Simulation summary

According to HSE06, RbBrCl2 (R-3m, No. 166) (+1% isotropic strain within the (0001) plane) has a calculated smallest direct gap of 4.064 eV, an energy relative to the unstrained cell of 0.259 meV/atom and a mean in-plane stress, positive in tension of 0.206 GPa. At the r2SCAN level, AgCu7 (P-6m2, No. 187) (under an applied pressure of 9 GPa) shows a change in volume of -6.007 %. According to r2SCAN, Ba3Mn2O5 (Immm, No. 71) has a density of 6.074 g/cm³, a mean distance to the nearest neighbour of 2.195 Å, a lattice constant a of 3.896 Å, a lattice constant b of 3.997 Å, a lattice constant c of 21.13 Å and a mean distance from the Mn site to its 4 nearest neighbours of 1.978 Å. According to r2SCAN, SbIn3S4Te2 (Cm, No. 8) has a calculated smallest direct gap of 1.813 eV. At the PBEsol level, BaRh2Sn (P63/mmc, No. 194) shows a volume of 24.6 Å³/atom. At the PET-OMat-S (machine-learned potential) level, SrSc2FeO6 (R-3, No. 148) (remark: without LO-TO splitting) shows a top optical phonon of 574 cm-1. According to HSE06, CuNbO3 (C2/m, No. 12) (+1.5% strain applied along the [100] axis) has a volume of 14.1 Å³/atom. Measurements on unstrained CuNbO3 (C2/m) find a volume of 13.54 Å³/atom (diffraction). At the LDA level, Pb2HgTe2Cl2 (C2/m, No. 12) shows a mean electron mass of 0.20 m_e. According to PET-OMAD-S (machine-learned potential), Hg4SrAs2 (R-3m) (-0.8% uniaxial strain along [11-20]) has a volume of 24.2 Å³/atom. At the N12 level, ZnVO3 (R-3, No. 148) (remark: doubtful: it includes the strain energy of another functional's geometry) shows an energy of formation of -1.88 eV/atom. According to v2-sregTM, MnFePtNi5 (Amm2) has a density of states within about 0.2 eV of the Fermi level of 0.574 states/eV per atom, a spin polarisation near the Fermi level of -41.79 % and a largest spin moment on one atom of 3.497 μB. According to HSE06, CaPb2O5 (C2/c) has a calculated band gap of 1.65 eV.